DFT results

ordered CdS$_{0.5}$Se$_{0.5}$ (P3m1), ε = +1.5% along [0001], all other strain components zero by PET-OMAD-S (machine-learned potential) (remark: without LO-TO splitting) => top zone-centre optical mode 253 cm⁻¹
α-cristobalite SiO2 (P41212), +2% uniaxial strain along [110], other dimensions held by non-SCC DFTB (tight binding) => strain energy 1.114 meV/atom, applied uniaxial stress (σ > 0 for tension) 1.330 GPa
MoSnS$_{2}$Se$_{2}$, sheet by DFT-LDA => work function 5.55 eV
Na$_{5}$AuSb$_{2}$ (R-3m) by HSE06@PBE => computed bandgap energy 0.78 eV
TiO2 (P3121) by GGA-PBE (remark: without LO-TO splitting) => top zone-centre optical mode 953 cm⁻¹ [experiment: TiO2 (rutile, P42/mnm): highest zone-centre phonon 24.78 THz (B2g mode, Raman scattering)]
GeSb$_{2}$S$_{4}$, sheet by PBE0@PBE (remark: doubtful) => conduction band minimum below the vacuum level 4.60 eV
matlockite (PbFCl) (P4/nmm) by PW91 (remark: doubtful) => orientationally averaged effective hole mass (harmonic average) 1.481 m_0
Co$_{3}$NiSi$_{4}$ (R3), (0001) in-plane biaxial strain of +1.5% by PET-OMat-S (machine-learned potential) => mean atomic volume 11.2 A^3/atom
TiSi$_{5}$C$_{6}$ (P3m1) by DFT-LDA => mean atomic volume 10.5 A^3/atom
CdZnS2 (P-4m2) by GGA-PBE => mean atomic volume 23.0 A^3/atom
Cu$_{2}$BiSbS$_{4}$ (P2$_{1}$/m), uniaxially strained by +2.4% along [010] by PBE0 => computed bandgap energy 2.03 eV
Al2AsSb (P-4m2) by DFT-LDA => bulk modulus 65 GPa
WMoSe4 (Pmma), +3% biaxial strain in the (100) plane by MACE-MPA-0+D3(BJ) (machine-learned potential) => strain energy 25.36 meV/atom, direction-averaged in-plane stress σ$_{ip}$ (positive for tension) 6.284 GPa
hcp Ru (P63/mmc), +2.25% shear strain between [0001] and [1-100] by GGA-PBEsol => computed bandgap energy 0.00 eV [experiment: unstrained Ru (P63/mmc): band gap 0 eV (a metal, no gap)]
Fe2Co3Pt3 (P4mm), +1% uniaxial strain along [100] by RPBE => magnetic moment 1.49 Bohr magnetons per atom
ordered W$_{0.5}$Mo$_{0.5}$Te$_{2}$, sheet by PET-OMAD-S (machine-learned potential) => in-plane ⟨Y$_{2D}$⟩ 87.88 N/m
hcp technetium (P6$_{3}$/mmc), uniaxially strained by +1.2% along [1-100] by GGA-PBEsol => mean transverse strain ε$_{trans}$ -0.368 %
Ba$_{2}$TiSiO$_{6}$ (Fm-3m) by MACE-MPA-0+D3(BJ) (machine-learned potential) => Voigt–Reuss–Hill shear modulus 123.7 GPa, VRH-averaged elastic modulus E 306.2 GPa, single-crystal elastic constant C11 297.9 GPa, single-crystal elastic constant C12 143.2 GPa, single-crystal elastic constant C44 169.4 GPa, Voigt-Reuss-Hill Poisson ratio ν$_{VRH}$ 0.238
PbSiPAs (R3m) by DFT-LDA (remark: doubtful) => average DOS within approximately ±0.2 eV of the Fermi level 0.295 states/eV per atom
ZnO (zinc monoxide), uniaxially strained by +1% along [11-20] by GGA-PBEsol => strain energy 0.414 meV/atom, applied uniaxial stress (σ > 0 for tension) 1.164 GPa
YPtBi (yttrium platinum bismuth) (F-43m), (111) in-plane biaxial strain of -1.5% by DFT-LDA => mean atomic volume 23.6 A^3/atom
cubic perovskite caesium cadmium fluoride (Pm-3m), uniaxially strained by -2% along [110] by PBE0@PBE => computed bandgap energy 6.15 eV
tetragonal hafnium(IV) oxide by HSE => computed bandgap energy 6.34 eV [experiment: HfO2 (phase not stated): band gap 5.5 eV (approximate)]
BaCaF4 (R-3m), +2% biaxial strain in the (0001) plane by GGA-PBE => cell length a 4.295 Å, c lattice constant 39.97 Å, theoretical density 3.953 g/cc, nearest-neighbor distance averaged over all atoms 2.457 Å, minimum first-shell distance around F 2.263 Å, longest F bond length in the first coordination shell 3.170 Å